Simulation summary

We ran PET-MAD-S 1.6+D3(BJ) (machine-learned potential) on rhombohedral molybdenum disulfide (remark: without LO-TO splitting) and found that its highest zone-center phonon is 437 cm-1. In the lab, MoS2 (P63/mmc) shows a highest zone-centre phonon of 470 cm⁻¹ (300 K, infrared reflectivity).
We ran SevenNet-l3i5 (machine-learned potential) on RbKMg2F6 (Fm-3m) (remark: without LO-TO splitting) and found that its highest zone-center phonon is 452 cm-1.
When tetragonal silver indium selenide is calculated with DFT-LDA (remark: without LO-TO splitting), the highest zone-center phonon is 211 cm-1. Measurements on it find a highest zone-centre phonon of 219 cm⁻¹ (single crystal, polarised far-infrared reflectivity at room temperature).
When zinc blende boron phosphide (F-43m) ([111] axis strained uniaxially by +3%) is calculated with GFN1-xTB (tight binding) (remark: without LO-TO splitting), the highest zone-center phonon is 775 cm-1. Measurements on unstrained BP (zinc blende, F-43m) find a highest zone-centre phonon of 794 cm⁻¹ (300 K, Raman scattering).